Crystal & Symmetry & System & Theory & Volume [Å³/atom] & expt. \\
\hline
Ta₂WCo₉ intermetallic & R3m & - & MACE-MPA-0 (machine-learned potential) & 12.0 & - \\
AuZn3 & R-3m & - & PET-OMAD-S (machine-learned potential) & 15.0 & AuZn3 (Pm-3n): volume 15.43 Å³/atom (diffraction) \\
WC-type vanadium nitride & P-6m2 & - & DFT (PBEsol) & 8.3 & VN (Fm-3m): volume 8.77 Å³/atom (diffraction) \\
BiSb3Se6 & R3m & -3% biaxial strain in the (0001) plane & PBE+D3(BJ) & 25.9 & - \\
ZrSnPtSe₆ (zirconium tin platinum selenide) & R3 & -0.8% biaxial strain parallel to (0001) & rev-vdW-DF2 & 24.6 & - \\
tungsten & - & - & DFT (PBE) & 16.0 & volume 15.85 Å³/atom (diffraction) \\
Nb₂Si₃C₅ & R3m & -2% strain applied along the [0001] axis & DFT (PBEsol) & 11.7 & - \\
sodium indate & R-3m & P = 4.5 GPa & PET-OMat-S+D3(BJ) (machine-learned potential) & 12.0 & - \\
ordered W₀.₆₂₅Mo₀.₃₇₅ & P2 & P = 16 GPa & AM05 & 14.9 & - \\
α-CsReO4 & I41/amd & - & MACE-MPA-0 (machine-learned potential) & 24.1 & - \\
tin ditelluride & P-3m1 & - & DFT-LDA & 29.3 & - \\
CoNi₃Cu₈ intermetallic & Pm-3m & -2.4% biaxial strain parallel to (110) & EAM (force field) & 14.1 & - \\
YIn₂GaO₆ (yttrium indium gallium oxide) & R3 & - & DFT (PBE) & 12.7 & - \\
MnCoPt₂ intermetallic & Pmmm & -3.6% strain applied along the [100] axis & PET-OMat-S (machine-learned potential) & 12.9 & - \\
SnO & Fm-3m & - & SevenNet-0 (machine-learned potential) & 16.7 & SnO (P4/nmm): volume 17.48 Å³/atom (diffraction) \\
TiPtSe₄ (titanium platinum selenide) & P2/m & P = 8 GPa & r2SCAN+D3(BJ) & 19.1 & - \\
SrFeCO₂ & P4/mmm & - & DFT (PBE) & 12.0 & - \\
YSc₂In₂N₅ (yttrium scandium indium nitride) & Cmcm & - & SevenNet-l3i5 (machine-learned potential) & 12.9 & - \\
WC-type niobium nitride & - & P = 4 GPa & PET-OMat-S (machine-learned potential) & 11.0 & NbN (P-6m2) at ambient pressure: volume 10.44 Å³/atom (diffraction) \\
D88 Zr₅Si₃ & - & - & DFT (PBEsol) & 18.8 & volume 18.71 Å³/atom (diffraction) \\
ZrSnGeSi3N8 & R3m & +1.2% uniaxial strain along [0001] & PET-OMAD-S (machine-learned potential) & 10.3 & - \\
germanium carbide & P6₃/mmc & - & DFT-LDA & 15.6 & - \\
Co4HfZrNi4 & Cmmm & - & SevenNet-0 (machine-learned potential) & 13.3 & - \\
W₆C₅ (tungsten carbide) & C2/m & +1% strain applied along the [100] axis & DFT-LDA & 10.7 & - \\